The Nb vacancy in Bi₇Nb₃O₁₈ (No. 1) (site 1a at 0.43 0.96 0.41) was studied in r²SCAN with HSE06 band edges (remark: further charges may be stable), where its transition level above valence band (-1/-5) equals 1.13 eV and its transition level below conduction band (-1/-5) equals 2.13 eV.
Within r²SCAN+rVV10 with HSE06 band edges, S-site F in MgCd₂Se₂S (No. 36) (in the growth that favours it most) (remark: further charges may be stable) is found to have a formation energy with Fermi level in mid gap of 0.82 eV.
Within r²SCAN with HSE06 band edges, the Ga vacancy in InGa₇As₈ (No. 216) (site 24g at 0.0 0.25 0.25, in the growth that favours it most) is found to have a formation energy with Fermi level at valence band top (charge +1) of 1.97 eV, a formation energy with Fermi level at valence band top (charge 0) of 2.57 eV, a formation energy with Fermi level at valence band top (charge -2) of 3.57 eV and a formation energy with Fermi level at valence band top (charge -3) of 4.28 eV.
Within r²SCAN with HSE06 band edges, Li at an interstitial site in Bi₂O₂(SO₄) (No. 15) (in the growth that favours it most) (remark: further charges may be stable) is found to have a formation energy with Fermi level in mid gap of 1.20 eV.
Within HSE06, the (10-1) surface plane of GdP₅ (No. 11) (P-terminated, with GdP₂ beneath, from the bulk band edges) is found to have an ionization potential of 5.1 eV.
P-site S in marcasite-type iron diphosphide (in the growth that favours it most) was studied in r²SCAN with HSE06 band edges (remark: further charges may be stable), where its formation energy with Fermi level at valence band top (charge +1) equals -0.70 eV.
Mo-site Cr in 3R-molybdenum sulfide selenide was studied in r²SCAN+rVV10 with HSE06 band edges, where its unpaired electrons (charge 0) equals 0.00, its unpaired electrons (charge -1) equals 1 and its unpaired electrons (charge -2) equals 2.
The (010) surface plane of Cu₂CdSiS₄ (No. 31) (terminated by 2 S, with 2 Cu beneath, from the bulk band edges) was studied in HSE06, where its ionization potential equals 5.9 eV.
The (010) surface plane of Na₃VOS₃ (No. 36) (Na₃S₃-terminated, with VO beneath, from the bulk band edges) was studied in HSE06, where its electron affinity equals 3.1 eV.
Within r²SCAN with HSE06 band edges, N on O's site in HfTiO4 (P-1) (site 2i at 0.22 0.08 0.88) (remark: further charges may be stable) is found to have a transition level above valence band (+3/+1) of 1.63 eV, a transition level below conduction band (+3/+1) of 3.28 eV, a transition level above valence band (+1/0) of 1.68 eV, a transition level below conduction band (+1/0) of 3.23 eV, a transition level above valence band (0/-1) of 2.17 eV and a transition level below conduction band (0/-1) of 2.75 eV.
Within r2SCAN, the (100) surface plane of perovskite CaNbO₃ (terminated by 2 O, with Ca beneath) is found to have a work function of 2.9 eV.
Within r²SCAN with HSE06 band edges, Sr-site Tb in BaSr₃F₈ (No. 221) (remark: further charges may be stable) is found to have a unpaired electrons outside 4f shells (charge +1) of 0.00 and a unpaired electrons outside 4f shells (charge 0) of 1.
Within r2SCAN, C on Al's site next to a vacancy of Al in alpha-Al2O3 (R-3c) (remark: C_Al–v_Al(-5) may not be converged; the host may rearrange around C_Al–v_Al(-7); C_Al–v_Al(-7) may not be converged) is found to have a transition level above valence band (-5/-7) of 6.31 eV.
As4Se2S3 (C2/c) was studied in r²SCAN+rVV10, where its exfoliation energy equals 18.8 meV/Å², its exfoliation energy equals 86 meV/atom, its layer ionisation energy equals 5.01 eV and its layer electron affinity equals 3.91 eV.
Within HSE06, the (110) surface plane of potassium neodymium tungstate (KNdW₂O₈) (No. 12) (O-terminated, with O and KNdO₂ beneath, from the bulk band edges) (remark: 4f levels left out) is found to have an electron affinity of 2.1 eV.
A Pd self-interstitial in tetragonal palladium sulfide (in the growth that favours it most) was studied in r²SCAN with HSE06 band edges (remark: further charges may be stable), where its formation energy with Fermi level in mid gap equals 1.20 eV.
Within HSE06, Ga-site Zr complexed with Ga-site Ti in β-gallium oxide is found to have a transition level above valence band (+2/+1) of 3.15 eV and a transition level below conduction band (+2/+1) of 1.03 eV.
The (001) surface plane of Ca₃InN₃ (No. 63) (Ca₃InN₃-terminated, with Ca₃InN₃ beneath, from the bulk band edges) was studied in HSE06, where its ionization potential equals 3.9 eV.
Within HSE06, a random alloy of Cu2Zn0.75Mg0.25SiSe4 (Pmn21) is found to have a theoretical band gap of 1.8 eV.
The (001) surface of BaIr2Si2 (P21/c) (ending in half a plane of Ba over Ir, Si, Ir, Si, Si, Ir, Si, Ir, 2 Ba and Ir) was studied in r2SCAN, where its work function equals 2.7 eV.
O-site F complexed with O-site F in disilicon dinitride oxide (Si₂N₂O) (No. 36) was studied in r2SCAN, where its metastable transition level above valence band (+2/+1) equals 3.25 eV, its metastable transition level above valence band (+1/0) equals 1.92 eV, its metastable transition level above valence band (0/-1) equals 4.19 eV and its metastable transition level above valence band (-1/-2) equals 3.32 eV.
Within r²SCAN with HSE06 band edges, Sr-site Pr in α-strontium aluminate (site 2a at 0.2 0 0.03) (remark: further charges may be stable; 4f levels left out) is found to have a transition level above valence band (+1/0) of 5.05 eV and a transition level below conduction band (+1/0) of 0.90 eV.
Within HSE06, Mo-site Ta complexed with S-site N in 2H-molybdenum disulfide (No. 194) is found to have a binding energy (positive if they attract) (Fermi level at the valence band's top) of 0.35 eV, a binding energy (positive if they attract) (Fermi level at mid-gap) of -0.37 eV, a binding energy (positive if they attract) (Fermi level at the conduction band's bottom) of -0.47 eV and a binding energy (positive if they attract) (between neutral defects) of 0.35 eV.
Interstitial Ba in BaTeS3 (Pnma) was studied in HSE06 (remark: further charges may be stable), where its transition level above valence band (+2/0) equals 1.55 eV and its transition level below conduction band (+2/0) equals 1.13 eV.
The (110) surface plane of Mg₃Mo₂Al₁₈ (No. 227) (terminated by half a plane of Al, with half a plane of MgMo, 2 Al, 2 Al, half a plane of Al and Mg₂MoAl₄ beneath) was studied in r2SCAN, where its tensile surface stress averaged over directions equals 2.0 N/m.
The Ti vacancy in Ba₄TiSb₄ (No. 137) (in the growth that favours it most) was studied in r²SCAN+rVV10 with HSE06 band edges (remark: further charges may be stable), where its formation energy with Fermi level in mid gap equals 1.47 eV.
The neutral vanadium vacancy in B-vanadium pentoxide (V-rich) was studied in r2SCAN, where its unrelaxed formation energy equals 16.11 eV and its change of net moment equals 1 μB.
Within r²SCAN+rVV10, BaSrAs (No. 11) is found to have a layer spacing in the crystal of 7.78 Å and a shortest contact between layers of 5.02 Å.
Within r²SCAN+rVV10, the (021) surface plane of tin monosulfide (SnS) (No. 63) (S-terminated, with Sn beneath) is found to have a theoretical gap at face of 0.85 eV.
Within r2SCAN, the (110) surface plane of ScTiFe₄ (No. 216) (ScTiFe₂-terminated, with 2 Fe beneath) is found to have a work function of 3.6 eV.
Measurements on Y1.5In0.5O3 (alloy, Ia-3) find a band gap of 4.7 eV (film, UV-vis transmission). Within HSE06, a random solid solution of Y₁.₅In₀.₅O₃ (No. 206) is found to have a theoretical band gap of 4.5 eV.
A Se-on-Zn antisite defect in Zn₄SeS₃ (No. 215) was studied in DD-RSH-CAM, where its emission width at 300 K (hole capture at charge -1) equals 0.65 eV.